compound & symmetry & case & method & remark & result & observed \\
\hline
TiNbCN & No. 156 & - & PET-OMat-S (machine-learned potential) & - & softest optical mode frequency at q = 0 (negative if unstable) 177.3 cm^-1 & - \\
MgSiN2 & P-6m2 & on the lattice of MgGeN2 & r2SCAN+D3(BJ) & - & calculated E$_{gap}$ 0.00 eV & unstrained MgSiN2 (Pna21): band gap = 5.6 eV (X-ray emission and absorption) \\
FeCoB & No. 57 & +0.75% uniaxial strain along [001] & PBE & - & mean density of states in a window of roughly ±0.4 eV centred on E$_F$ 0.848 states/eV per atom; DOS spin polarization near E$_F$ -37.95 %; highest spin magnetic moment among all atomic sites 2.046 μ_B; energy difference ΔE with respect to the unstrained lattice 0.323 meV per atom; axial stress under uniaxial loading (tensile positive) 1.866 GPa & - \\
CoFe$_2$ & No. 69 & -1% biaxial strain in the (001) plane & r2SCAN & - & mean density of states in a window of roughly ±0.2 eV centred on E$_F$ 0.423 states/eV per atom; mean Fermi speed 5.416 10⁵ m/s; DOS spin polarization near E$_F$ -40.06 %; highest spin magnetic moment among all atomic sites 2.735 μ_B & - \\
ordered Sn$_{0.75}$Ge$_{0.25}$ & No. 12 & - & PBE & - & mean density of states in a window of roughly ±0.2 eV centred on E$_F$ 0.438 states/eV per atom & - \\
Al2SiO5 & Cmcm & - & MACE-MPA-0 (machine-learned potential) & - & cell volume per atom 9.5 Å³/atom & Al2SiO5 (P-1): volume = 9.19 Å³/atom (diffraction) \\
T-phase BiFeO$_3$ & - & - & rev-vdW-DF2 & - & magnetic moment 0.00 μB per atom & BiFeO3 (perovskite): saturation moment per atom = 0.01 μB (in a saturating field, 5 K, weak ferromagnetism of canted antiferromagnet, epitaxial film, SQUID magnetometry) \\
NaOH & R3m & +2.25% shear strain between [0001] and [11-20] & AM05 & - & effective mass of electrons 0.44 m0 & - \\
Sr$_2$TiSnO$_6$ & No. 87 & +1.5% uniaxial strain along [001], other dimensions held & PET-MAD-S 1.6 (machine-learned potential) & - & energy difference ΔE with respect to the unstrained lattice 2.634 meV per atom; axial stress under uniaxial loading (tensile positive) 4.404 GPa & - \\
MoB$_2$ & No. 194 & - & PBEsol & - & cell volume per atom 9.0 Å³/atom & MoB2 (P6/mmm): volume = 8.27 Å³/atom (diffraction) \\
Zr$_2$HfO$_6$ & No. 164 & - & PBE & - & effective mass of electrons 0.92 m0 & - \\
Pb$_4$C$_3$Ge & No. 115 & +3% biaxial strain in the (001) plane & revPBE+D3(BJ) & - & cell volume per atom 22.4 Å³/atom & - \\
V2N & P42/mnm & - & MACE-MPA-0 (machine-learned potential) & - & softest optical mode frequency at q = 0 (negative if unstable) 31.97 cm^-1 & - \\
MnSb2O6 & P321 & - & PBE+U & - & cell parameter a 8.948 angstrom; unit-cell parameter c 4.805 angstrom & a = 8.802, c = 4.721 Å (diffraction) \\
Ba$_2$SrTi$_3$O$_9$ & No. 6 & +0.8% biaxial strain in the (001) plane & PBE & - & effective mass of electrons 0.83 m0 & - \\
SnSe & No. 186 & - & MACE-MPA-0 (machine-learned potential) & doubtful: it includes the strain energy of another functional's geometry & energy per atom referenced to the Pnma structure 134.0 meV per atom & - \\
CrFeO$_3$ & No. 148 & +2.4% uniaxial strain along [0001] & PBE & - & magnetic moment 0.40 μB per atom & - \\
CdGa2S4 & Fd-3m & on the lattice of CdIn2S4 & PBEsol & without LO-TO splitting & highest phonon wavenumber at q = 0 (without LO–TO splitting) 320 cm^-1 & unstrained CdGa2S4 (I-4): highest zone-centre phonon = 363 cm⁻¹ (single crystal, room-temperature Raman) \\
Mg4Se3Te & Cm & -3% biaxial strain in the (001) plane & PBE & - & calculated E$_g$ (direct) 2.050 eV & - \\
GeBiSb$_3$Te$_7$ & No. 156 & +3% biaxial strain in the (0001) plane, other dimensions held & HSE06@PBE & doubtful: the step to a band edge, which was taken from another method's bands, may not hold here & calculated E$_{gap}$ 0.37 eV & - \\
CuMnTaO4 & P4322 & - & PBE+U & - & cell parameter a 6.384 angstrom; unit-cell parameter c 9.177 angstrom & - \\
FeSi2 & P4/mmm & - & r2SCAN & - & mean density of states in a window of roughly ±0.2 eV centred on E$_F$ 0.356 states/eV per atom; mean Fermi speed 2.468 10⁵ m/s & - \\
CaB$_2$PtO$_6$ & No. 148 & - & PET-OMat-S (machine-learned potential) & - & cell volume per atom 11.0 Å³/atom & - \\
AgCuAl$_4$ & No. 123 & - & PET-OMat-S (machine-learned potential) & - & cell volume per atom 17.9 Å³/atom & - \\